Computed values

RbLiCrO$_{4}$ (P31c, No. 159) / DFT-r2SCAN / √⟨u_c²⟩ of Rb at 298 K 0.135 Å / root-mean-square displacement of rubidium perpendicular to the c axis at 298 K 0.150 Å / √⟨u_c²⟩ of Li at 298 K 0.126 Å / root-mean-square displacement of lithium perpendicular to the c axis at 298 K 0.140 Å / √⟨u_c²⟩ of Cr at 298 K 0.103 Å / root-mean-square displacement of chromium perpendicular to the c axis at 298 K 0.113 Å
CuTaS$_{3}$ (Pnma, No. 62), 600 K / DFT-r2SCAN / intragranular κ$_{lat}$ along the a axis (grain size 100 nm) 1.0 W/(m K) / grain-interior phonon thermal conductivity parallel to b at 100 nm grain size 4.7 W/(m K) / c-axis κ$_{ph}$ within one 100 nm crystallite 1.0 W/(m K)
L12 NbRu$_{3}$, 600 K / DFT-r2SCAN / median free path of the heat carriers 12 nm / median heat-carrier speed 2.5 km/s / median lifetime of the phonons responsible for heat conduction 5.4 ps
C-type vanadium(III) metaphosphate / r2SCAN+U / atomic volume 12 Å³ per atom [lab value: volume 12.14 Å³/atom (diffraction)]
Ba12FeSi3S20 (Pm), at 300 K / r2SCAN+rVV10 / median free path of the heat carriers 34 nm / median heat-carrier speed 2.2 km/s / median lifetime of the phonons responsible for heat conduction 14 ps
C$_{6}$H$_{4}$Cu$_{2}$N$_{4}$S$_{2}$ (P2$_{1}$/c, No. 14) / r2SCAN+rVV10 and r2SCAN / strongest infrared line wavenumber 2139 cm-1 / IR intensity of the most intense mode 878 km/mol / sum of infrared (IR) band intensities 1670 km/mol / wavenumber of the highest-lying longitudinal polar phonon 3180 cm-1
C$_{7}$H$_{6}$BFO$_{3}$ (P-1, No. 2) / r2SCAN+rVV10 / highest lattice vibrational frequency 3424 cm-1 / highest Γ-point LO phonon wavenumber 3424 cm-1 / first moment of the normalized phonon density of states 1042 cm-1 / first-moment Debye temperature 1999 K / width of the largest phonon bandgap 1352 cm-1 / zero-point energy 193.8 meV/atom
Magnéli phase Ti$_{8}$O$_{15}$ / r2SCAN+U and HSE06 / low-frequency dielectric constant 51
AuSnAs (C2, No. 5) / HSE06+SOC / intrinsic thermopower at 300 K -59 μV K⁻¹ / intrinsic thermopower at 600 K -48 μV K⁻¹ / intrinsic thermopower at 900 K -32 μV K⁻¹
Gd3Ga5O12 (Ia-3d) / DFT-r2SCAN / one-dimensional r.m.s. amplitude of vibration of gadolinium atoms at 0 K 0.030 Å / one-dimensional r.m.s. amplitude of vibration of gallium atoms at 0 K 0.035 Å / one-dimensional r.m.s. amplitude of vibration of oxygen atoms at 0 K 0.053 Å
DyAlO3 (Pnma) / DFT-r2SCAN / one-dimensional r.m.s. amplitude of vibration of dysprosium atoms at 0 K 0.030 Å / one-dimensional r.m.s. amplitude of vibration of aluminum atoms at 0 K 0.041 Å / one-dimensional r.m.s. amplitude of vibration of oxygen atoms at 0 K 0.051 Å
TaIr$_{7}$ (Fm-3m, No. 225) / DFT-r2SCAN / mean on-site force constant Φ$_{ii}$ of Ta 221 N/m / mean on-site force constant Φ$_{ii}$ of Ir 238 N/m
YCoTeO$_{6}$ (P-31c, No. 163) / r2SCAN+U / mean on-site force constant Φ$_{ii}$ of Y 183 N/m / mean on-site force constant Φ$_{ii}$ of Co 516 N/m / mean on-site force constant Φ$_{ii}$ of Te 750 N/m / mean on-site force constant Φ$_{ii}$ of O 253 N/m
DyCuSn (P6$_{3}$/mmc, No. 194) / DFT-HSE06 / S (undoped, τ ∝ 1/DOS, 300 K) 6 μV K⁻¹ / S (undoped, τ ∝ 1/DOS, 600 K) 9 μV K⁻¹ / S (undoped, τ ∝ 1/DOS, 900 K) 11 μV K⁻¹
Ba$_{2}$Zn$_{7}$F$_{18}$ (P-1, No. 2) / DFT-r2SCAN / rms vibrational amplitude of Ba in the a direction at 298 K 0.096 Å / u$_{rms}$(Ba) along b at 298 K 0.102 Å / √⟨u_c²⟩ of Ba at 298 K 0.105 Å / rms vibrational amplitude of Zn in the a direction at 298 K 0.089 Å / u$_{rms}$(Zn) along b at 298 K 0.090 Å / √⟨u_c²⟩ of Zn at 298 K 0.090 Å
La3FeSiS7 (P63) / DFT-r2SCAN / F$_{vib}$(50 K) 37 meV/atom / F$_{vib}$(100 K) 33 meV/atom / F$_{vib}$(200 K) 16 meV/atom / F$_{vib}$(298 K) -12 meV/atom / F$_{vib}$(600 K) -139 meV/atom / F$_{vib}$(1000 K) -366 meV/atom
MnVF$_{4}$ (Cmmm, No. 65), 300 K / r2SCAN+U / frequency below which phonons contribute 50% of κ$_{L}$ in 100 nm grains 102 cm-1 / frequency below which phonons contribute 90% of κ$_{L}$ in 100 nm grains 226 cm-1
calcite-type cobaltous carbonate, 600 K / r2SCAN+U / median free path of the heat carriers 8.2 nm / median heat-carrier speed 3.6 km/s / median lifetime of the phonons responsible for heat conduction 2.1 ps
m-zirconium oxide, negative charge carriers (e⁻) / r2SCAN+SOC / Seebeck coefficient S at T = 600 K and doping concentration 1e+18 cm⁻³ -709 μV K⁻¹ / Seebeck coefficient S at T = 600 K and doping concentration 1e+19 cm⁻³ -510 μV K⁻¹ / Seebeck coefficient S at T = 600 K and doping concentration 1e+20 cm⁻³ -314 μV K⁻¹ / Seebeck coefficient S at T = 600 K and doping concentration 1e+21 cm⁻³ -137 μV K⁻¹
CaNi$_{3}$(P$_{2}$O$_{7}$)$_{2}$ (P2$_{1}$/c, No. 14), 300 K / r2SCAN+U / median free path of the heat carriers 26 nm / median heat-carrier speed 3.5 km/s / median lifetime of the phonons responsible for heat conduction 6.3 ps
bismuth indate (Pcca, No. 54), p-type carriers / r2SCAN+SOC / maximum PF/τ at 300 K 20 ×10¹⁰ W/(m K² s) / maximum PF/τ at 600 K 32 ×10¹⁰ W/(m K² s) / maximum PF/τ at 900 K 36 ×10¹⁰ W/(m K² s)
CrGeSbO$_{6}$ (P4$_{2}$nm, No. 102), 300 K / r2SCAN+U / cubic anharmonic force as a percentage of the harmonic force at classical thermal displacements 12 / 100 × τ$_{4ph}$⁻¹/τ$_{total}$⁻¹ for heat-carrying modes 2 / percentage contribution of tunneling to thermal conductivity 1
indium orthotantalate (C2/m, No. 12) / DFT-r2SCAN / high-frequency relative permittivity 3.92 / ε$_{ionic}$ 10.5 / refractive index n 1.98 / optical anisotropy Δn 0.095 / normal-incidence reflectivity from ε$_{∞}$ 0.108 / electronic contribution to the polarizability 10.1 Å³ per formula unit
BaPr$_{2}$ZnO$_{5}$ (I4/mcm, No. 140) / DFT-r2SCAN / formation enthalpy -3.0 eV per atom
Ca3SiO (Pm-3m) / DFT-r2SCAN (remark: has imaginary modes; may be too low, without LO-TO splitting) / highest lattice vibrational frequency 439 cm-1
MgFeGe$_{2}$O$_{6}$ (C2/c, No. 15) / r2SCAN+U / highest lattice vibrational frequency 889 cm-1 / highest Γ-point LO phonon wavenumber 878 cm-1 / first moment of the normalized phonon density of states 397 cm-1 / first-moment Debye temperature 762 K / width of the largest phonon bandgap 72 cm-1 / zero-point energy 73.8 meV/atom
TlYS$_{2}$ (R-3m, No. 166) / r2SCAN+SOC / ratio of electrical conductivity to relaxation time at 900 K without doping 0.00034 ×10¹⁸ per Ω m s
Cu2ZnSiTeS3 (Cm) / DFT-r2SCAN / highest lattice vibrational frequency 501 cm-1 / highest Γ-point LO phonon wavenumber 501 cm-1 / first moment of the normalized phonon density of states 209 cm-1 / first-moment Debye temperature 401 K / width of the largest phonon bandgap 85 cm-1 / zero-point energy 38.9 meV/atom
C$_{4}$H$_{8}$ClLiO$_{2}$ (P2$_{1}$2$_{1}$2$_{1}$, No. 19) / r2SCAN and r2SCAN+rVV10 / high-frequency relative permittivity 2.39 / ε$_{ionic}$ 1.04 / refractive index n 1.54 / optical anisotropy Δn 0.027 / normal-incidence reflectivity from ε$_{∞}$ 0.046 / electronic contribution to the polarizability 11.3 Å³ per formula unit
Y$_{2}$CdGe$_{2}$ (P4/mbm, No. 127), negative charge carriers (e⁻) / HSE06+SOC / Seebeck coefficient S at T = 900 K and doping concentration 1e+18 cm⁻³ 4 μV K⁻¹ / Seebeck coefficient S at T = 900 K and doping concentration 1e+19 cm⁻³ 4 μV K⁻¹ / Seebeck coefficient S at T = 900 K and doping concentration 1e+20 cm⁻³ 4 μV K⁻¹ / Seebeck coefficient S at T = 900 K and doping concentration 1e+21 cm⁻³ 5 μV K⁻¹
YPS (Pnma, No. 62), 300 K / DFT-r2SCAN / frequency below which phonons contribute 50% of κ$_{L}$ in 100 nm grains 96 cm-1 / frequency below which phonons contribute 90% of κ$_{L}$ in 100 nm grains 187 cm-1
cubic barium metastannate (Pm-3m, No. 221) / DFT-r2SCAN / average vibrational frequency of the barium atoms 111 cm-1 / average vibrational frequency of the tin atoms 219 cm-1 / average vibrational frequency of the oxygen atoms 376 cm-1